Hf2Ga [I4/mcm] was studied in r2SCAN, where its formation energy per atom equals -0.47 eV per atom. Y2CaO4 [#62] was studied in HSE06, where its formation energy per atom equals -3.44 eV per atom. Within HSE06, ZnCd2Se3 [#9] is found to have a formation energy per atom of -0.79 eV per atom. Within HSE06, Tl2GeS3 [#2] is found to have a formation energy per atom of -0.47 eV per atom. tin ditelluride [#164] was studied in optB86b-vdW, where its formation energy per atom equals -0.13 eV per atom. ordered Cs0.5Na0.5Cd [#160] was studied in vdW-DF3-opt2, where its formation energy per atom equals -0.07 eV per atom. Within r2SCAN, ordered Mg0.5Hg0.5O [#166] is found to have a formation energy per atom of -1.69 eV per atom. La2SiP [#63] was studied in r2SCAN, where its formation energy per atom equals -1.30 eV per atom. Within r2SCAN, HfNi4Pd [F-43m] is found to have a formation energy per atom of -0.43 eV per atom. Within r2SCAN, ScLuN2 [#166] is found to have a formation energy per atom of -2.10 eV per atom. Zn3Ti3N [#227] was studied in r2SCAN, where its formation energy per atom equals -0.81 eV per atom. gamma-lithium iron(III) oxide [#141] was studied in r2SCAN, where its formation energy per atom equals -1.91 eV per atom. As measured, LiFeO2 (alloy, Fm-3m) has a formation enthalpy of -750.7 kJ/mol (solution calorimetry).